Simulation summary

Pd3Sn2Sb in Cmcm
functional: DFT (r2SCAN)
volume: 20 Å³/atom

Cu3NaTe2 in R-3m
functional: DFT (r2SCAN)
volume: 21 Å³/atom

Hg2SiTe4 in I-4
functional: r2SCAN+rVV10
volume: 32 Å³/atom

antiperovskite SnYb3O in Pm-3m
functional: DFT (r2SCAN)
volume: 22 Å³/atom
experiment: volume 22.63 Å³/atom (diffraction)

Y2MgCu2 in P4/mbm
functional: DFT (r2SCAN)
volume: 22 Å³/atom
experiment: volume 21.76 Å³/atom (diffraction)

Pb2Ni2NbSc in R3m
functional: DFT (r2SCAN)
volume: 19 Å³/atom

Fe2SrOS2 in Pmmn
functional: DFT (r2SCAN)
volume: 19 Å³/atom

GaAg2Sr in Pnma
functional: DFT (r2SCAN)
volume: 23 Å³/atom

FeTbB in P4/nmm
functional: DFT (r2SCAN)
volume: 16 Å³/atom

Hf2N in P42/mnm
functional: DFT (r2SCAN)
volume: 15 Å³/atom

Ca3WO6 in P21/c
functional: HSEsol
volume: 13 Å³/atom
experiment: volume 12.91 Å³/atom (diffraction)

Bi2GeO5 in Cmc21
functional: hybrid DFT (HSE06)
volume: 15 Å³/atom
experiment: volume 14.46 Å³/atom (diffraction)

Sn4SiS6 in Cc
functional: r2SCAN+rVV10
volume: 27 Å³/atom

Ba2ZnS3 in Cmc21, no spin
functional: DFT (r2SCAN)
volume: 32 Å³/atom
experiment: Ba2ZnS3 (Pnma): volume 26.74 Å³/atom (diffraction)

Zr4GaC2 in P63/mmc
functional: DFT (r2SCAN)
volume: 17 Å³/atom

V4SiC2 in Cmcm
functional: DFT (r2SCAN)
volume: 11 Å³/atom

Ga2Ca2O5 in Pbca
functional: hybrid DFT (HSE06)
volume: 13 Å³/atom

WMgF6 in R-3
functional: DFT (r2SCAN)
volume: 13 Å³/atom

GdBaSb in I4/mmm
functional: DFT (r2SCAN)
volume: 37 Å³/atom

Pb3Sr9O2 in P-3m1
functional: DFT (r2SCAN)
volume: 31 Å³/atom

Ga4Ba3O9 in P-1
functional: DFT (r2SCAN)
volume: 17 Å³/atom

B2 AlPt
functional: DFT (r2SCAN)
volume: 14 Å³/atom

matlockite-type SrClF in P4/nmm
functional: DFT (r2SCAN)
volume: 20 Å³/atom
experiment: volume 19.74 Å³/atom (diffraction)

Nb3ZnSe6 in P6322
functional: DFT (r2SCAN)
volume: 21 Å³/atom

Cr2B3 in Cmcm
functional: DFT (r2SCAN)
volume: 8 Å³/atom
experiment: volume 8.10 Å³/atom (diffraction)

TiHf2O6 in P42/mnm
functional: r2SCAN+rVV10
volume: 12 Å³/atom

ReBaN3 in C2/c
functional: DFT (r2SCAN)
volume: 19 Å³/atom

Be4CdTe5 in I-4m2
functional: DFT (r2SCAN)
volume: 25 Å³/atom

double perovskite NbScBa2O6 in Fm-3m
functional: DFT (r2SCAN)
volume: 14 Å³/atom

Zn2HgS3 in Fdd2
functional: r2SCAN+rVV10
volume: 21 Å³/atom

In4Ag11Mg9 in Cmmm
functional: DFT (r2SCAN)
volume: 19 Å³/atom

CsWP2O8 in C2/m
functional: DFT (r2SCAN)
volume: 16 Å³/atom